At the hybrid DFT (HSE06) level, Hg3HfSe2Br6 (P2_1/c, no. 14) shows an enthalpy of formation of -0.97 eV/atom.
At the hybrid DFT (HSE06) level, AgCuInGaSe4 (I-4, no. 82) shows an enthalpy of formation of -0.59 eV/atom.
According to DFT (PBEsol), Ag8Pd (P-3m1) has an enthalpy of formation of -0.01 eV/atom.
At the hybrid DFT (HSE06) level, Ag6PNbS8 (P-4m2, no. 115) shows an enthalpy of formation of -0.40 eV/atom.
At the MACE-MPA-0 (machine-learned potential) level, Mn3Co5 (Pmm2, no. 25) shows an enthalpy of formation of 0.02 eV/atom.
At the DFT-LDA level, Fe2Ni9Pb (P4/mmm, no. 123) (remark: doubtful: it includes the strain energy of another functional's geometry) shows an enthalpy of formation of 0.06 eV/atom.
At the hybrid DFT (HSE06) level, CdZnSSe (P6_3mc, no. 186) shows an enthalpy of formation of -0.81 eV/atom.
At the PET-OMat-S (machine-learned potential) level, MgNi4Ga3 (R-3m) shows an enthalpy of formation of -0.36 eV/atom.
At the DFT (PBEsol) level, Li2AgAuP4 (P1, no. 1) shows an enthalpy of formation of -0.31 eV/atom.
At the mBEEF level, ScHf3C2S2 (P3m1, no. 156) shows an enthalpy of formation of -1.43 eV/atom.
According to hybrid DFT (HSE06), BaSe2Te (P-42_1m, no. 113) has an enthalpy of formation of -1.20 eV/atom.
At the OFR2 level, Zr4PdSi4 (C2/m, no. 12) (remark: doubtful: it includes the strain energy of another functional's geometry) shows an enthalpy of formation of -0.95 eV/atom.
At the SevenNet-0 (machine-learned potential) level, Mg2ZrMoN4 (P2/m) shows an enthalpy of formation of -0.98 eV/atom.
At the BEEF-vdW level, Hf7TiC2N2 (Pmm2, no. 25) shows an enthalpy of formation of -0.91 eV/atom.
According to DFT (PBEsol), Sr2BiI (R-3m) has an enthalpy of formation of -1.33 eV/atom.
According to DFT (r2SCAN), CdHg2ZnTe4 (I-4, no. 82) has an enthalpy of formation of -0.37 eV/atom.
At the DFT (r2SCAN) level, Pt2Al3 (P-3m1, no. 164) shows an enthalpy of formation of -1.07 eV/atom. In experiments on Pt2Al3 (P-3m1), the formation enthalpy is -475 kJ/mol (quoted from the de Boer and Pretorius compilations).
According to DFT (PBEsol), Pb2Ga2O5 (Immm) has an enthalpy of formation of -1.28 eV/atom.
According to DFT (PBEsol), CdGa4As4Se (Cm, no. 8) (remark: doubtful: it relaxed to a cell whose proportions differ from the given one's by over 8%) has an enthalpy of formation of -0.34 eV/atom.
At the DFT (r2SCAN) level, ReFe2Si (Fm-3m, no. 225) shows an enthalpy of formation of 0.10 eV/atom.
According to DFT (PBEsol), NiPdIn2 (Pmmm, no. 47) (Pmmm ordered phase) has an enthalpy of formation of -0.32 eV/atom.
At the SevenNet-0 (machine-learned potential) level, PtCu2Al3 (P4/mmm, no. 123) shows an enthalpy of formation of -0.49 eV/atom.
At the RPA@r²SCAN level, Pd2Sn (P6_3/mmc, no. 194) shows an enthalpy of formation of -0.59 eV/atom.
At the r²SCAN-L level, PtCu6Al (P-6m2, no. 187) (remark: doubtful: it includes the strain energy of another functional's geometry) shows an enthalpy of formation of -0.14 eV/atom.